Calculated properties

| Crystal | Space group | System | Theory | Remark | Result | experiment |
|---|---|---|---|---|---|---|
| CsRbMgMnF₆ | Pmmm | - | mBEEF | doubtful | CBM effective mass 4.14 m₀ | - |
| Sb5Se8 | F-43m | (001) surface, 17.5 Å film | r²SCAN | doubtful: the cells may differ in a second way, such as a distortion that only some of them made, so their differences needn't come from the stated change | surface energy γ 0.1 J m-2 | - |
| Cu₂ZnGeS₂Se₂ | Fmm2 | - | HSE | - | theoretical largest energy gap near the Fermi level 1.151 eV; theoretical E_gap (HOMO-LUMO) 1.151 eV | Cu2ZnGeS2Se2 (alloy, I-4): band gap 1.69 eV (film, external quantum efficiency edge) |
| Ag2SiS3 | Cc | - | rev-vdW-DF2 | - | theoretical largest energy gap near the Fermi level 1.300 eV; theoretical E_gap (HOMO-LUMO) 1.300 eV | - |
| 1T-hafnium ditelluride | P-3m1 | Zr_Hf, 1 out of 9 | rVV10 | - | substitution energy E_sub -0.2 eV | - |
| AuCoO₂ | R-3m | - | r²SCAN | - | enthalpy of formation -0.9 eV atom⁻¹ | - |
| elpasolite Cs₂NaBiF₆ | Fm-3m | - | GGA-PBEsol | - | theoretical largest energy gap near the Fermi level 4.905 eV; theoretical E_gap (HOMO-LUMO) 4.905 eV | - |
| CaAu2Al | R-3m | (11-20) surface, 8.9 Å film | r²SCAN | - | vacuum work function 4.0 eV | - |
| ordered MoSe₀.₅S₁.₅ | Pm | sheet, 1-layer | HSE06+D3 | - | theoretical bandgap 2.2 eV | MoSe0.5S1.5 (alloy, P63/mmc): optical gap 1.79 eV (1 layer, photoluminescence) |
| SrIr₂In₂ | Fmmm | - | GGA-PBEsol | - | near-Fermi-level density of states (DOS, window half-width ≈ 0.4 eV) 0.518 states/eV per atom | - |
| UWB₄ | Cmmm | - | HSE | doubtful | maximum spin magnetic moment on a single atom 1.560 μ_B | - |
| ZrIrAs | P-62m | (10-10) surface, 5.7 Å film | HSE | - | theoretical bandgap 0.0 eV | - |
| Nb2WMoSi8 | Cmm2 | neutral H interstitial, 36-atom cell, from the pure elements | HSE | doubtful: it includes the strain energy of another functional's geometry | ΔEf 0.4 eV | - |
| Ni₂In₂Bi | P3m1 | Si_Bi, 1 out of 6 | GGA-PBEsol | - | near-Fermi-level density of states (DOS, window half-width ≈ 0.4 eV) 0.460 states/eV per atom | - |
| SnWSe₄ | P2/m | - | rSCAN | - | near-Fermi-level density of states (DOS, window half-width ≈ 0.4 eV) 0.422 states/eV per atom | - |
| PdSnSe4 | C2/m | - | HSE06+D3 | - | volume per atom 23 Å3/atom | - |
| TiVO₄ | Pmma | (100) slab, film thickness 7.6 Å | r2SCAN+rVV10 | doubtful: it includes the strain energy of another functional's geometry | surface energy γ 0.8 J m-2 | - |
| Sb₆S₂Se₂Te₅ | C2/m | sheet, 2-layer-thick film | HSE06+D3(BJ) | doubtful: this k-mesh is coarse for a metal | ionisation energy 5.2 eV | - |
| ScZrSnC | P-6m2 | - | PET-OMAD-S (machine-learned potential) | - | incompressibility 104 GPa | - |
| ZrTi3Te8 | - | As substituting for Te (next to 3 Ti) in a sheet, 1 in 24 | r²SCAN | doubtful | vacuum work function 5.3 eV | - |
| InGe | P4/mmm | - | r²SCAN | - | volume per atom 22 Å3/atom | - |
| Yb₃Pd₄ | R-3 | Ca_Yb, 1 out of 12 | r2SCAN+rVV10 | - | near-Fermi-level density of states (DOS, window half-width ≈ 0.4 eV) 6.395 states/eV per atom | - |
| Ag₃PTe₄ | Pmn2₁ | (100) slab, film thickness 8.7 Å | GGA-PBEsol | - | ionisation energy 4.6 eV | - |
| HgCd₂ | I4/mmm | (001) slab, film thickness 17.3 Å | DFT-LDA | - | vacuum work function 4.2 eV | - |
| A15 Nb₃Ir | - | Ga_Ir, 1 out of 8 | vdW-DF2 | doubtful: it includes the strain energy of another functional's geometry | substitution energy E_sub 1.3 eV | - |
| Ti₃GeO₈ | P-4m2 | V_Ge⁰, 48 atoms per supercell, pure elements as reference | HSE | doubtful: it includes the strain energy of another functional's geometry | ΔEf 12.1 eV | - |
| In₃Se₄ | - | V_Se⁰ (6-fold site) in a sheet, 28-atom simulation cell, In-rich chemical potentials | HSE | doubtful: it includes the strain energy of another functional's geometry | ΔEf 0.9 eV | - |
| NaGa₅S₉ | P1 | small pair separation | HSE | - | theoretical largest energy gap near the Fermi level 2.012 eV; theoretical E_gap (HOMO-LUMO) 2.012 eV | - |
| L12 Pt₃Al | - | (311) slab, film thickness 4.7 Å | r²SCAN | - | surface energy γ 1.9 J m-2 | - |
| Au₆Ag₂Ge | Cmmm | (010) slab, film thickness 21.1 Å | PET-OMat-S (machine-learned potential) | - | surface energy γ 0.8 J m-2 | - |
| BaNiGe₂ | P2₁/m | - | PET-OMat-S (machine-learned potential) | - | volume per atom 22 Å3/atom | - |
| Zr₆In₂N | Fm-3m | O_N, 1 out of 4 | r²SCAN | - | substitution energy E_sub -2.0 eV | - |